Relaxed structures from a DFT study of Au on Zn's site in ZnS (F-43m)

They can include metastable forms and reference structures, such as a clean host or a free molecule. Learned potentials proposed many of the starting structures, and made any amorphous part.

A periodic cell (AuS27Zn26, charge +1, atomic moments summing to 1.5 μB), relaxed in r2SCAN with forces of up to 0.11 eV/Å left:
54
Lattice="-8.0852 0 8.0852 0 8.0852 8.0852 -8.0852 8.0852 0" pbc="T T T"
Zn -5.377 5.399 0.025
Zn -2.714 0.048 2.714
Zn -5.393 2.708 2.693
Zn -8.06 5.397 2.709
Zn -2.681 5.356 2.683
Zn -8.088 10.787 2.722
Zn -5.323 8.023 2.764
S -4.038 4.029 4.045
S -6.732 6.72 4.07
S -9.425 9.429 4.056
Zn -2.76 8.029 5.325
Zn -5.372 0.048 5.37
Zn -2.69 2.708 5.396
Zn -10.775 5.4 5.396
Zn -5.402 5.355 5.403
Zn -0.023 5.399 5.378
Zn -8.081 8.087 5.404
Zn -5.394 10.778 5.395
S -9.428 6.729 6.741
S -4.064 6.719 6.734
S -12.115 9.428 6.746
S -6.736 9.433 6.741
S -9.426 12.134 6.745
S -6.754 4.003 6.754
Au -8.091 0.181 8.081
Zn -8.086 5.392 8.086
Zn -2.706 5.4 8.062
Zn -10.767 8.086 8.089
Zn -5.4 8.086 8.081
Zn -13.451 10.785 8.081
Zn -8.085 10.782 8.086
Zn -2.724 10.788 8.084
S -9.417 4.001 9.418
S -12.101 6.72 9.439
S -6.739 6.731 9.43
S -9.431 9.432 9.434
S -4.054 9.43 9.428
S -12.117 12.136 9.44
S -6.74 12.132 9.429
S -9.462 14.807 9.473
S -14.695 9.433 9.563
Zn -5.396 5.402 10.774
Zn -8.09 8.085 10.768
Zn -10.775 10.779 10.776
S -9.436 6.721 12.107
S -12.127 9.447 12.126
S -6.744 9.428 12.117
S -14.814 12.136 12.139
S -9.441 12.14 12.114
S -12.127 14.824 12.128
Zn -8.085 10.791 13.442
S -9.561 9.448 14.689
S -12.142 12.138 14.816
S -14.786 14.808 14.791

A periodic cell (AuS27Zn26, charge +3), relaxed in r2SCAN with forces of up to 0.12 eV/Å left:
54
Lattice="-8.0852 0 8.0852 0 8.0852 8.0852 -8.0852 8.0852 0" pbc="T T T"
Zn -2.753 0.061 2.725
Zn -2.686 5.332 2.674
Zn -8.085 5.41 2.701
Zn -8.104 10.763 2.719
Zn -5.312 7.99 2.773
S -4.052 4.018 4.035
S -6.747 6.706 4.066
S -9.437 9.416 4.058
Zn -5.357 0.061 5.336
Zn -2.782 8.004 5.304
Zn -2.695 2.715 5.391
Zn -5.418 5.334 5.396
Zn -10.777 5.394 5.394
Zn -8.092 8.077 5.407
Zn -5.41 10.774 5.396
S -9.432 6.71 6.739
S -4.089 6.714 6.724
S -12.11 9.417 6.737
S -6.757 9.431 6.733
S -9.434 12.152 6.737
S -6.763 3.979 6.752
Zn -2.727 5.413 8.048
Au -8.09 0.122 8.085
Zn -13.466 5.41 8.095
Zn -8.092 5.377 8.08
Zn -10.762 8.077 8.082
Zn -5.429 8.083 8.07
Zn -13.455 10.761 8.066
Zn -8.098 10.795 8.074
Zn -2.731 10.764 8.092
S -9.418 3.979 9.409
S -12.099 6.706 9.429
S -6.751 6.715 9.42
S -9.436 9.43 9.417
S -4.08 9.424 9.418
S -12.128 12.122 9.43
S -6.762 12.155 9.409
S -14.714 9.364 9.544
S -9.48 14.855 9.457
Zn -8.099 8.081 10.745
Zn -5.41 5.396 10.762
Zn -10.775 10.773 10.761
Zn -5.418 10.811 10.754
S -9.444 6.713 12.088
S -12.137 9.445 12.119
S -6.751 9.423 12.094
S -14.825 12.123 12.131
S -9.451 12.12 12.112
S -12.136 14.8 12.12
Zn -8.081 10.764 13.439
Zn -8.114 5.416 13.452
S -9.552 9.374 14.706
S -12.142 12.12 14.808
S -14.79 14.855 14.783

A periodic cell (AuS27Zn26, charge -1), relaxed in r2SCAN with forces of up to 0.14 eV/Å left:
54
Lattice="-8.0852 0 8.0852 0 8.0852 8.0852 -8.0852 8.0852 0" pbc="T T T"
Zn -5.372 8.08 2.709
S -4.04 4.037 4.042
S -6.732 6.724 4.042
S -9.433 9.426 4.04
Zn -5.395 5.389 5.394
Zn -8.081 8.087 5.379
Zn -2.715 8.081 5.367
Zn -10.774 10.781 5.388
S -6.734 4.031 6.738
S -9.432 6.731 6.734
S -4.04 6.723 6.733
S -12.122 9.429 6.731
S -6.732 9.428 6.735
S -9.433 12.124 6.735
Au -7.932 0.347 7.915
Zn -8.082 5.388 8.081
Zn -10.786 8.088 8.084
Zn -5.378 8.087 8.08
Zn -13.454 10.795 8.099
Zn -8.083 10.793 8.082
Zn -10.742 13.513 8.116
S -9.426 4.028 9.426
S -12.12 6.723 9.434
S -6.732 6.732 9.433
S -9.431 9.428 9.433
S -4.039 9.428 9.433
S -12.103 12.146 9.429
S -6.732 12.123 9.434
S -9.429 14.816 9.434
S -14.69 9.538 9.568
Zn -8.114 13.51 10.743
Zn -10.745 16.139 10.744
Zn -10.771 5.383 10.772
Zn -8.085 8.088 10.785
Zn -16.157 10.792 10.796
Zn -10.783 10.795 10.783
Zn -5.39 10.78 10.775
Zn -13.461 13.476 10.784
S -9.433 6.724 12.122
S -12.126 9.437 12.123
S -6.73 9.427 12.124
S -14.815 12.138 12.134
S -9.427 12.145 12.105
S -12.111 14.827 12.113
Zn -13.469 10.791 13.468
Zn -8.096 10.795 13.454
Zn -16.156 13.485 13.483
Zn -10.784 13.474 13.46
Zn -13.471 16.15 13.472
S -9.574 9.544 14.682
S -12.136 12.139 14.816
S -14.756 14.752 14.757
Zn -10.799 10.795 16.155
Zn -13.485 13.486 16.156

A periodic cell (AuS27Zn26, atomic moments summing to 0.8 μB), relaxed in r2SCAN with forces of up to 0.17 eV/Å left:
54
Lattice="-8.0852 0 8.0852 0 8.0852 8.0852 -8.0852 8.0852 0" pbc="T T T"
Zn -5.39 5.384 0.012
Zn -8.07 5.38 2.7
Zn -2.696 5.387 2.695
Zn -10.76 8.086 2.678
Zn -5.379 8.088 2.708
S -4.042 4.027 4.044
S -6.73 6.728 4.044
S -9.425 9.425 4.035
Zn -5.41 0 5.408
Zn -8.092 2.721 5.377
Zn -10.78 5.397 5.39
Zn -5.388 5.387 5.392
Zn -0.014 5.381 5.387
Zn -8.081 8.083 5.386
Zn -10.785 10.767 5.387
S -6.735 4.036 6.739
S -9.431 6.736 6.74
S -4.037 6.729 6.734
S -12.139 9.424 6.746
S -6.733 9.427 6.735
S -9.437 12.107 6.734
Au -8.089 0.101 8.082
Zn -10.788 2.718 8.076
Zn -5.382 2.717 8.096
Zn -8.085 5.39 8.085
Zn -2.694 5.384 8.073
Zn -10.785 8.084 8.089
Zn -5.385 8.084 8.081
Zn -8.085 10.776 8.085
S -9.432 4.037 9.433
S -12.129 6.728 9.439
S -6.738 6.736 9.432
S -9.435 9.427 9.436
S -4.029 9.424 9.427
S -12.117 12.14 9.439
S -6.731 12.107 9.438
S -14.741 9.5 9.522
S -9.441 14.752 9.451
Zn -8.077 2.72 10.792
Zn -5.39 5.398 10.78
Zn -8.089 8.084 10.784
Zn -10.784 10.782 10.784
Zn -5.384 10.767 10.783
S -9.437 6.728 12.129
S -12.127 9.438 12.129
S -6.743 9.425 12.137
S -14.815 12.14 12.138
S -9.44 12.14 12.119
S -12.127 14.833 12.128
Zn -10.791 8.089 13.462
Zn -13.471 10.783 13.472
S -9.515 9.505 14.733
S -12.136 12.14 14.818
S -14.812 14.753 14.808

A periodic cell (AuS27Zn26, charge +2, atomic moments summing to 0.8 μB), relaxed in r2SCAN:
54
Lattice="-8.0852 0 8.0852 0 8.0852 8.0852 -8.0852 8.0852 0" pbc="T T T"
Zn -2.718 2.711 0.008
Zn -5.38 5.398 0.021
Zn -2.71 0.044 2.712
Zn -5.391 2.705 2.692
Zn -0.009 2.708 2.717
Zn -8.066 5.397 2.708
Zn -2.691 5.368 2.692
Zn -5.336 8.043 2.751
S -4.042 4.023 4.045
S -6.731 6.721 4.059
S -9.422 9.424 4.053
Zn -2.747 8.048 5.336
Zn -5.375 0.044 5.373
Zn -8.078 2.713 5.364
Zn -2.692 2.705 5.394
Zn -10.772 5.406 5.397
Zn -5.392 5.37 5.397
Zn -0.019 5.4 5.381
Zn -8.079 8.084 5.403
Zn -5.397 10.781 5.398
S -6.745 4.013 6.748
S -9.427 6.73 6.744
S -4.054 6.724 6.737
S -12.119 9.424 6.748
S -6.739 9.431 6.739
S -9.427 12.13 6.743
Au -8.09 0.112 8.08
Zn -5.37 2.706 8.075
Zn -8.085 5.393 8.084
Zn -2.702 5.401 8.066
Zn -10.768 8.086 8.092
Zn -5.402 8.087 8.08
Zn -8.083 10.786 8.086
S -9.422 4.014 9.424
S -12.112 6.721 9.438
S -6.743 6.73 9.428
S -9.43 9.431 9.43
S -4.048 9.424 9.424
S -12.122 12.132 9.442
S -6.739 12.13 9.432
S -14.727 9.427 9.531
S -9.454 14.807 9.464
Zn -5.398 5.407 10.772
Zn -8.09 8.087 10.768
Zn -10.773 10.78 10.773
S -9.434 6.723 12.114
S -6.746 9.426 12.12
S -12.129 9.451 12.127
S -14.812 12.133 12.134
S -9.445 12.134 12.119
S -12.128 14.821 12.128
S -9.531 9.441 14.722
S -12.133 12.134 14.812
S -14.793 14.807 14.8

A periodic cell (AuS27Zn26, charge +2, atomic moments summing to 2.3 μB), relaxed in r2SCAN with forces of up to 0.12 eV/Å left:
54
Lattice="-8.0852 0 8.0852 0 8.0852 8.0852 -8.0852 8.0852 0" pbc="T T T"
Zn -5.385 5.387 0.019
Zn -2.708 0.042 2.728
Zn -5.373 2.701 2.682
Zn -8.031 5.374 2.74
Zn -2.694 5.371 2.68
Zn -0.039 2.725 2.754
Zn -5.342 8.047 2.752
S -4.04 4.035 4.044
S -6.729 6.729 4.079
S -9.435 9.426 4.073
Zn -8.043 2.732 5.328
Zn -2.739 8.054 5.33
Zn -5.378 0.046 5.358
Zn -2.707 2.702 5.402
Zn -10.773 5.402 5.395
Zn -5.383 5.375 5.404
Zn -0.053 5.38 5.353
Zn -8.083 8.092 5.41
Zn -5.397 10.785 5.397
S -6.74 4.021 6.749
S -9.436 6.726 6.748
S -4.035 6.731 6.738
S -12.136 9.425 6.75
S -6.734 9.426 6.746
S -9.43 12.124 6.741
Au -8.102 0.092 8.089
Zn -10.787 2.705 8.081
Zn -5.383 2.702 8.083
Zn -8.085 5.394 8.084
Zn -2.7 5.387 8.066
Zn -10.777 8.09 8.085
Zn -5.392 8.091 8.085
Zn -8.084 10.785 8.085
S -9.424 4.018 9.422
S -12.129 6.724 9.436
S -6.733 6.727 9.424
S -9.435 9.425 9.428
S -4.029 9.425 9.421
S -12.122 12.13 9.439
S -6.738 12.121 9.435
S -9.443 14.777 9.512
S -14.76 9.461 9.561
Zn -5.397 5.402 10.775
Zn -8.086 8.091 10.759
Zn -10.773 10.783 10.771
S -9.438 6.73 12.096
S -6.734 9.428 12.098
S -12.13 9.451 12.127
S -14.813 12.135 12.138
S -9.446 12.131 12.12
S -12.129 14.817 12.13
S -9.491 9.475 14.685
S -12.137 12.132 14.818
S -14.811 14.792 14.759

A periodic cell (AuS27Zn26, charge -1), relaxed in r2SCAN with forces of up to 0.12 eV/Å left:
54
Lattice="-8.0852 0 8.0852 0 8.0852 8.0852 -8.0852 8.0852 0" pbc="T T T"
Zn -2.701 5.36 2.7
Zn -5.377 8.029 2.739
Zn -8.095 10.783 2.744
S -4.062 4.019 4.06
S -6.754 6.699 4.065
S -9.454 9.408 4.062
Zn -5.42 5.363 5.418
Zn -2.749 8.031 5.362
Zn -8.097 8.072 5.399
Zn -10.796 10.765 5.411
Zn -5.398 10.779 5.393
Zn -8.069 13.499 5.439
S -6.747 9.415 6.747
S -9.447 12.109 6.749
S -6.759 4.008 6.762
S -9.451 6.716 6.754
S -4.065 6.702 6.751
S -12.143 9.412 6.754
Au -8.125 0.57 8.103
Zn -8.106 5.37 8.102
Zn -10.806 8.071 8.105
Zn -5.399 8.074 8.094
Zn -13.464 10.784 8.117
Zn -8.099 10.777 8.096
Zn -2.745 10.784 8.086
Zn -10.753 13.497 8.126
Zn -5.445 13.5 8.061
S -9.447 4.007 9.443
S -12.135 6.696 9.449
S -6.753 6.716 9.446
S -9.448 9.412 9.448
S -12.117 12.138 9.448
S -6.748 12.109 9.444
S -4.061 9.411 9.451
S -9.457 14.808 9.457
S -14.667 9.534 9.628
Zn -8.129 13.494 10.749
Zn -8.104 8.071 10.801
Zn -10.801 10.775 10.797
Zn -5.414 10.764 10.791
Zn -13.484 13.462 10.803
Zn -10.78 16.122 10.775
S -9.45 6.7 12.132
S -12.147 9.414 12.136
S -6.755 9.412 12.144
S -9.452 12.137 12.114
S -12.147 14.814 12.146
S -14.837 12.136 12.166
Zn -8.115 10.787 13.462
Zn -10.805 13.461 13.48
Zn -13.517 16.126 13.514
S -9.637 9.541 14.65
S -12.169 12.136 14.833
S -14.837 14.811 14.83

A periodic cell (AuS27Zn26, charge -1), relaxed in r2SCAN with forces of up to 0.18 eV/Å left:
54
Lattice="-8.0852 0 8.0852 0 8.0852 8.0852 -8.0852 8.0852 0" pbc="T T T"
Zn -5.386 2.691 2.7
S -4.035 4.035 4.047
S -9.428 9.43 4.047
S -6.727 6.724 4.052
Zn -8.089 2.705 5.386
Zn -10.778 5.392 5.391
Zn -5.389 5.387 5.401
Zn -8.078 8.089 5.386
Zn -2.708 8.079 5.379
Zn -10.774 10.779 5.397
S -6.728 4.031 6.749
S -9.423 6.736 6.747
S -4.038 6.723 6.747
S -12.122 9.428 6.744
S -6.731 9.428 6.747
S -9.428 12.121 6.742
Au -8.088 0.282 8.077
Zn -8.082 5.384 8.091
Zn -10.784 8.087 8.093
Zn -5.373 8.092 8.092
Zn -13.452 10.794 8.114
Zn -8.077 10.796 8.095
Zn -10.75 13.496 8.114
S -9.424 4.027 9.441
S -12.12 6.723 9.443
S -6.73 6.733 9.436
S -9.424 9.427 9.441
S -4.029 9.429 9.445
S -12.107 12.142 9.445
S -6.723 12.124 9.446
S -9.457 14.778 9.479
S -14.687 9.532 9.571
Zn -10.768 5.389 10.779
Zn -13.449 8.088 10.807
Zn -8.077 8.089 10.796
Zn -16.143 10.796 10.805
Zn -10.771 10.797 10.793
Zn -13.459 13.485 10.797
Zn -8.098 13.492 10.768
Zn -10.755 16.144 10.77
S -9.426 6.725 12.132
S -12.117 9.442 12.136
S -6.727 9.427 12.14
S -9.422 12.14 12.13
S -12.116 14.829 12.14
S -14.809 12.142 12.15
Zn -13.462 10.795 13.484
Zn -16.144 13.496 13.503
Zn -13.486 16.145 13.5
S -9.562 9.539 14.692
S -12.128 12.14 14.832
S -14.778 14.776 14.794
Zn -10.786 10.789 16.163
Zn -13.488 13.493 16.155

A periodic cell (AuS64Zn63, charge +1, atomic moments summing to 1.5 μB), relaxed in r2SCAN:
128
Lattice="-10.7802 0 10.7802 0 10.7802 10.7802 -10.7802 10.7802 0" pbc="T T T"
Zn -5.395 5.391 0.004
Zn -8.074 8.09 0.018
Zn -2.715 0.032 2.714
Zn -5.397 2.701 2.699
Zn -8.084 5.388 2.696
Zn -2.688 5.37 2.688
Zn -10.762 8.088 2.708
Zn -5.373 8.058 2.697
Zn -10.777 13.48 2.725
Zn -8 10.729 2.782
S -4.04 4.034 4.042
S -6.737 6.726 4.044
S -9.426 9.42 4.066
S -12.122 12.122 4.052
Zn -5.39 0.014 5.39
Zn -8.082 2.701 5.383
Zn -2.698 2.699 5.398
Zn -10.777 5.391 5.385
Zn -5.39 5.385 5.391
Zn -0.006 5.391 5.396
Zn -13.472 8.087 5.397
Zn -8.083 8.058 5.409
Zn -2.697 8.06 5.374
Zn -10.778 10.777 5.408
Zn -5.39 10.751 5.39
Zn -8.082 13.471 5.4
S -6.738 4.034 6.739
S -9.437 6.717 6.749
S -4.042 6.727 6.739
S -12.127 9.426 6.744
S -6.741 9.416 6.742
S -14.822 12.123 6.74
S -9.429 12.124 6.742
S -12.126 14.82 6.739
Zn -2.781 10.734 7.999
Zn -8.068 0.032 8.064
Zn -5.384 2.7 8.082
Zn -13.476 5.397 8.085
Zn -8.093 5.37 8.093
Zn -16.164 8.088 8.089
Zn -10.777 8.081 8.089
Zn -5.406 8.06 8.084
Zn -0.018 8.089 8.073
Zn -13.471 10.781 8.089
Zn -8.086 10.774 8.086
Zn -10.781 13.472 8.087
Zn -5.4 13.471 8.082
Zn -13.475 16.168 8.085
Zn -8.088 16.165 8.088
S -9.445 4.009 9.445
S -12.127 6.731 9.434
S -6.747 6.718 9.438
S -14.817 9.426 9.434
S -9.433 9.427 9.434
S -4.062 9.421 9.426
S -17.51 12.121 9.439
S -12.126 12.124 9.435
S -6.741 12.124 9.431
S -14.822 14.82 9.434
S -9.432 14.819 9.434
S -12.124 17.524 9.436
Au -10.784 0.186 10.777
Zn -10.781 5.392 10.781
Zn -5.385 5.391 10.775
Zn -13.472 8.082 10.784
Zn -8.089 8.082 10.777
Zn -2.705 8.09 10.763
Zn -16.154 10.777 10.783
Zn -10.78 10.778 10.78
Zn -5.407 10.777 10.778
Zn -18.84 13.478 10.783
Zn -13.474 13.472 10.779
Zn -8.086 13.472 10.782
Zn -2.726 13.482 10.774
Zn -10.78 16.163 10.781
S -12.116 4.008 12.116
S -14.813 6.717 12.124
S -9.433 6.73 12.127
S -17.496 9.42 12.135
S -12.127 9.427 12.127
S -6.743 9.427 12.127
S -14.82 12.124 12.131
S -9.434 12.124 12.127
S -4.051 12.124 12.122
S -17.508 14.825 12.137
S -12.127 14.819 12.128
S -6.738 14.821 12.127
S -14.817 17.524 12.13
S -9.435 17.523 12.125
S -12.156 20.2 12.162
S -20.088 12.129 12.255
Zn -8.086 5.396 13.475
Zn -10.784 8.082 13.472
Zn -5.398 8.088 13.472
Zn -13.475 10.773 13.475
Zn -8.089 10.781 13.472
Zn -16.161 13.47 13.478
Zn -10.778 13.472 13.474
Zn -13.472 16.166 13.473
S -12.124 6.718 14.813
S -14.819 9.415 14.819
S -9.433 9.426 14.817
S -12.131 12.125 14.819
S -6.739 12.123 14.822
S -20.202 14.826 14.834
S -14.822 14.828 14.82
S -9.434 14.822 14.822
S -17.517 17.518 14.824
S -12.129 17.523 14.819
S -14.823 20.21 14.823
S -17.485 12.133 14.856
Zn -8.089 8.088 16.163
Zn -10.784 10.777 16.153
Zn -13.479 13.472 16.16
Zn -16.17 16.171 16.17
S -12.134 9.421 17.498
S -14.857 12.135 17.484
S -9.439 12.123 17.508
S -17.519 14.828 17.519
S -12.14 14.828 17.505
S -20.211 17.523 17.523
S -14.825 17.52 17.517
S -17.518 20.211 17.518
Zn -10.787 13.484 18.831
S -12.255 12.138 20.082
S -14.835 14.828 20.201
S -17.523 17.523 20.212
S -20.181 20.201 20.182

A periodic cell (AuS64Zn63, charge -1), relaxed in r2SCAN:
128
Lattice="-10.7802 0 10.7802 0 10.7802 10.7802 -10.7802 10.7802 0" pbc="T T T"
Zn -8.064 10.779 2.721
S -4.043 4.04 4.043
S -6.737 6.734 4.043
S -9.43 9.423 4.045
S -12.133 12.129 4.043
Zn -5.39 5.39 5.39
Zn -8.09 8.089 5.387
Zn -10.78 10.782 5.374
Zn -13.47 13.47 5.386
S -6.737 4.041 6.737
S -9.431 6.734 6.735
S -4.043 6.734 6.738
S -12.127 9.432 6.737
S -6.735 9.429 6.735
S -14.823 12.127 6.737
S -9.434 12.125 6.737
S -12.128 14.824 6.736
Zn -8.089 5.388 8.089
Zn -10.781 8.084 8.081
Zn -5.387 8.089 8.09
Zn -13.477 10.779 8.082
Zn -8.082 10.782 8.082
Zn -2.726 10.779 8.059
Zn -16.174 13.471 8.091
Zn -10.779 13.479 8.083
Zn -13.469 16.176 8.092
S -9.429 4.041 9.429
S -12.126 6.737 9.434
S -6.736 6.734 9.431
S -14.822 9.432 9.434
S -9.433 9.431 9.433
S -4.045 9.423 9.43
S -17.517 12.13 9.43
S -12.127 12.126 9.433
S -6.738 12.125 9.434
S -14.824 14.824 9.433
S -9.434 14.822 9.434
S -12.133 17.517 9.431
Au -10.637 0.33 10.624
Zn -10.779 5.378 10.779
Zn -13.478 8.083 10.779
Zn -8.082 8.084 10.78
Zn -16.183 10.782 10.779
Zn -10.78 10.781 10.78
Zn -5.375 10.781 10.78
Zn -18.85 13.489 10.795
Zn -13.477 13.479 10.781
Zn -8.083 13.479 10.779
Zn -16.16 16.182 10.786
Zn -10.78 16.188 10.78
Zn -13.446 18.895 10.813
S -12.13 4.038 12.129
S -14.824 6.733 12.129
S -9.434 6.737 12.126
S -17.515 9.426 12.131
S -12.127 9.431 12.128
S -6.737 9.432 12.127
S -14.822 12.125 12.127
S -9.433 12.126 12.127
S -4.043 12.129 12.132
S -17.492 14.849 12.133
S -12.127 14.823 12.127
S -6.736 14.823 12.128
S -14.825 17.517 12.125
S -9.43 17.517 12.132
S -12.138 20.201 12.139
S -20.088 12.233 12.26
Zn -10.813 18.894 13.446
Zn -13.447 21.529 13.446
Zn -13.471 5.386 13.47
Zn -16.174 8.088 13.471
Zn -10.78 8.083 13.478
Zn -13.478 10.782 13.478
Zn -8.083 10.78 13.477
Zn -21.55 13.489 13.494
Zn -16.172 13.48 13.476
Zn -10.782 13.48 13.477
Zn -5.386 13.47 13.469
Zn -18.861 16.173 13.478
Zn -13.476 16.183 13.474
Zn -8.092 16.176 13.468
Zn -16.16 18.868 13.476
S -12.129 6.733 14.824
S -14.825 9.43 14.825
S -9.434 9.432 14.822
S -17.496 12.136 14.844
S -12.126 12.125 14.822
S -6.737 12.128 14.823
S -20.205 14.846 14.844
S -14.82 14.827 14.819
S -9.432 14.824 14.824
S -17.514 17.523 14.823
S -12.127 17.517 14.824
S -14.827 20.22 14.827
Zn -13.472 8.088 16.172
Zn -16.171 10.785 16.17
Zn -10.78 10.782 16.183
Zn -5.386 10.778 16.166
Zn -18.864 13.479 16.169
Zn -13.477 13.481 16.17
Zn -8.091 13.472 16.173
Zn -21.555 16.175 16.174
Zn -16.17 16.173 16.169
Zn -10.787 16.183 16.159
Zn -18.863 18.867 16.176
Zn -13.477 18.868 16.159
S -12.131 9.426 17.515
S -14.847 12.137 17.494
S -9.429 12.13 17.517
S -17.52 14.826 17.518
S -12.134 14.85 17.491
S -20.211 17.508 17.506
S -14.823 17.523 17.514
S -17.503 20.214 17.503
Zn -10.795 13.49 18.849
Zn -16.172 13.48 18.862
Zn -18.866 16.178 18.864
Zn -13.479 16.174 18.86
Zn -21.548 18.869 18.871
Zn -16.177 18.867 18.862
Zn -18.872 21.542 18.871
S -12.267 12.238 20.081
S -14.846 14.847 20.203
S -17.507 17.508 20.21
S -20.152 20.142 20.151
Zn -13.497 13.492 21.548
Zn -18.872 18.869 21.546
Zn -16.176 16.176 21.554

A periodic cell (AuS64Zn63, atomic moments summing to 0.8 μB), relaxed in r2SCAN:
128
Lattice="-10.7802 0 10.7802 0 10.7802 10.7802 -10.7802 10.7802 0" pbc="T T T"
Zn -5.392 5.396 0.002
Zn -8.077 8.071 0.016
Zn -2.674 0.004 2.678
Zn -5.385 2.692 2.693
Zn -8.079 5.382 2.7
Zn -2.696 5.393 2.695
Zn -10.759 8.065 2.712
Zn -5.391 8.087 2.695
S -4.042 4.039 4.042
S -6.736 6.734 4.044
S -9.426 9.432 4.043
S -12.121 12.128 4.037
Zn -5.39 0.006 5.39
Zn -8.086 2.693 5.393
Zn -2.695 2.693 5.387
Zn -10.777 5.396 5.388
Zn -5.39 5.389 5.39
Zn -0.003 5.396 5.392
Zn -13.472 8.089 5.39
Zn -8.083 8.087 5.391
Zn -2.697 8.087 5.389
Zn -10.777 10.781 5.387
S -6.737 4.039 6.739
S -9.431 6.737 6.737
S -4.043 6.734 6.737
S -12.127 9.434 6.737
S -6.735 9.431 6.736
S -14.823 12.125 6.738
S -9.432 12.127 6.737
S -12.128 14.819 6.734
Zn -8.106 0.004 8.103
Zn -10.788 2.733 8.062
Zn -5.396 2.691 8.087
Zn -13.479 5.401 8.081
Zn -8.084 5.393 8.085
Zn -2.701 5.382 8.08
Zn -16.172 8.089 8.088
Zn -10.78 8.087 8.084
Zn -5.389 8.088 8.085
Zn -0.02 8.065 8.068
Zn -13.475 10.781 8.086
Zn -8.083 10.781 8.084
Zn -10.779 13.477 8.084
S -9.431 4.046 9.432
S -12.127 6.739 9.433
S -6.735 6.737 9.432
S -14.825 9.434 9.434
S -9.432 9.432 9.433
S -4.039 9.432 9.428
S -17.528 12.127 9.441
S -12.127 12.128 9.433
S -6.736 12.127 9.433
S -14.828 14.818 9.433
S -9.431 14.823 9.432
S -12.134 17.501 9.427
Au -10.783 0.069 10.778
Zn -13.49 2.728 10.768
Zn -8.071 2.726 10.793
Zn -10.78 5.391 10.78
Zn -5.388 5.396 10.778
Zn -13.476 8.087 10.781
Zn -8.084 8.087 10.78
Zn -2.703 8.071 10.764
Zn -16.175 10.781 10.783
Zn -10.78 10.782 10.78
Zn -5.385 10.781 10.777
Zn -13.477 13.476 10.781
Zn -8.083 13.476 10.78
Zn -10.78 16.169 10.78
S -12.129 4.046 12.13
S -14.825 6.738 12.129
S -9.432 6.74 12.128
S -17.521 9.432 12.133
S -12.127 9.432 12.128
S -6.735 9.434 12.127
S -14.824 12.127 12.128
S -9.432 12.128 12.128
S -4.032 12.127 12.12
S -17.498 14.845 12.138
S -12.129 14.823 12.129
S -6.732 14.818 12.128
S -14.825 17.517 12.127
S -9.425 17.501 12.134
S -20.127 12.22 12.225
S -12.141 20.126 12.155
Zn -10.772 2.733 13.498
Zn -8.082 5.401 13.479
Zn -10.781 8.087 13.476
Zn -5.389 8.089 13.472
Zn -18.847 10.796 13.495
Zn -13.477 10.781 13.477
Zn -8.086 10.781 13.474
Zn -16.169 13.479 13.479
Zn -10.781 13.477 13.477
Zn -13.475 16.174 13.475
S -12.129 6.737 14.824
S -14.825 9.431 14.824
S -9.433 9.434 14.825
S -17.499 12.137 14.842
S -12.128 12.127 14.824
S -6.736 12.125 14.823
S -20.202 14.848 14.845
S -14.821 14.831 14.821
S -9.432 14.819 14.827
S -17.513 17.53 14.826
S -12.128 17.514 14.829
S -14.815 20.219 14.816
Zn -8.088 8.089 16.171
Zn -16.17 10.783 16.17
Zn -10.783 10.781 16.174
Zn -18.862 13.479 16.172
Zn -13.479 13.479 16.168
Zn -16.17 16.175 16.17
S -12.134 9.432 17.518
S -14.841 12.137 17.5
S -9.439 12.128 17.524
S -17.519 14.831 17.52
S -12.138 14.848 17.496
S -20.212 17.514 17.512
S -14.827 17.53 17.515
S -17.525 20.219 17.525
Zn -13.494 10.796 18.845
Zn -16.172 13.479 18.862
Zn -18.865 16.174 18.866
S -12.214 12.222 20.115
S -14.842 14.846 20.203
S -17.514 17.517 20.214
S -20.198 20.126 20.186
